Crystal & Symmetry & Case & Functional & Remark & Result & experimental value \\
\hline
lutetium palladium arsenide LuPdAs & P31m & Au atom occupying a Pd lattice site, 1 out of 9 & r2SCAN & - & calculated HOMO-LUMO gap 0.000 eV & - \\
Y-Zn-Al compound Y$_{3}$ZnAl$_{2}$ & P$\bar{3}$m1 & (10$\bar{1}$0) facet, 4.4 Å slab & LDA (VWN) & doubtful: it includes the strain energy of another functional's geometry & E$_{surf}$ 1.36 J m⁻² & - \\
La$_{2}$PoTe & P4/mmm & - & TM & - & calculated bandgap 0.00 eV & - \\
Fe-Pd-Ni compound Fe$_{4}$Pd$_{4}$Ni$_{5}$ & - & (100) surface slab, film thickness ~9 Å, plane indexed on the ordered lattice, Pt replacing the outermost Fe atoms & HSE06 & doubtful: the cells may be in different spin or electronic states, so their differences needn't come from the stated change & WF 4.83 eV & - \\
Y4SiGeTe2 & P2/m & - & LDA & - & N(E) within ~0.4 eV of E$_{F}$ 0.244 states/eV per atom & - \\
ordered GeS$_{0.5}$Se$_{1.5}$ & Cm & Te atom occupying a Se lattice site (site 1 of 3), 1 out of 18 & r2SCAN+D3(BJ) & - & a-axis lattice constant 11.13 Å; cell length b 6.073 Å; cell length c 6.178 Å; mean distance between the dopant and its 2 nearest neighbours 2.566 Å; volumetric strain based on volume per atom 1.246 % & - \\
cesium mercury thallium chloride CsHgTlCl$_{6}$ & P312 & (11$\bar{2}$0) facet, 3.4 Å slab & PBEsol & - & E$_{surf}$ 0.08 J m⁻² & - \\
WMoS3Se & - & neutral Se vacancy in a sheet, 36-atom cell, from the pure elements & optB86b-vdW & doubtful: it includes the strain energy of another functional's geometry & E$_{f}$ 2.40 eV & - \\
hafnium germanide Hf$_{3}$Ge$_{2}$ & P4/mbm & (101) facet, 6.5 Å slab & SevenNet-l3i5 (machine-learned potential) & - & E$_{surf}$ 1.76 J m⁻² & - \\
Fe-Al compound Fe$_{3}$Al & - & (10$\bar{1}$0) surface slab, t$_{film}$ ≈ 9 Å, surface ∥ parent {10-10}_hex, Ru replacing the outermost Fe & PBEsol & - & total magnetic moment per atom 1.28 μ_B/atom & - \\
barium iridium oxide Ba$_{2}$IrO$_{4}$ & I4/mmm & (100) facet, 8.0 Å slab & HSE06 & - & calculated bandgap 0.00 eV & Ba2IrO4 (I4/mmm): band gap = 0.11 eV (film, 295 K, optical absorption edge) \\
RhAgCu5Ta & P4/mmm & - & PBEsol & doubtful: the cells may differ in a second way, such as a distortion that only some of them made, so their differences needn't come from the stated change & volume 13.2 Å³/atom & - \\